CsCuZrS3 [Cmcm], on the r2SCAN structure by r2SCANh → calculated bandgap energy 1.46 eV [measured: band gap 1.42 eV (diffuse reflectance)]
Bi2ZnB2O7 [Pba2] by r²SCAN → average volume per atom 12.2 Å³/atom [measured: volume 12.13 Å³/atom (293 K, diffraction)]
hexagonal yttrium disilicide by r2SCAN+D3 → heat of formation -0.59 eV per atom
Ti2AlN [P63/mmc] by GGA-PBEsol → heat of formation -1.28 eV per atom
K3NaSn3Se8 [P4/nbm] by r2SCAN+rVV10 → heat of formation -0.92 eV per atom
chalcopyrite AgFeSe2 [I-42d] by MS2 → spin magnetic moment μ_S on the iron atom 3.33 μB
cubic Laves phase ZrCo2 by r2SCAN+D3 → spin magnetic moment μ_S on the zirconium atom 0.33 μB, spin magnetic moment μ_S on the cobalt atom 1.36 μB
AlOCl (aluminum chloride oxide) [Pmmn] by BEEF-vdW, with its ensemble's spread → heat of formation -2.41 eV per atom [measured: formation enthalpy -794.8 kJ/mol (powder, 298 K, solution calorimetry)]
spinel LiTi2O4 [Fd-3m] by r2SCAN+rVV10 → longitudinal sound speed c_l 7.98 km/s, shear sound velocity 4.42 km/s, Debye temperature (Θ_D) 668 K [measured: Debye temperature 700 K (normal spinel, ceramic, 0 K, calorimetric, heat-pulse calorimetry)]
demicheleite-(Br) (bismuth thiobromide) [Pnma] by rev-vdW-DF2 → cell parameter a 8.224 angstrom, lattice parameter b 4.070 angstrom, unit cell dimension c 9.838 angstrom [measured: a = 8.02, b = 4.01, c = 9.7 Å (diffraction, on the paper's own axes)]
KYbSiS4 [P21] by LAK → cell parameter a 6.437 angstrom, lattice parameter b 6.663 angstrom, unit cell dimension c 8.466 angstrom, interaxial angle β 107.23 deg [measured: a = 6.316, b = 6.557, c = 8.571 Å (single crystal, 298 K, single-crystal X-ray diffraction, on the paper's own axes)]
Co3Sn2S2 [R-3m] by r²SCAN → longitudinal sound speed c_l 5.18 km/s, shear sound velocity 2.94 km/s, Debye temperature (Θ_D) 389 K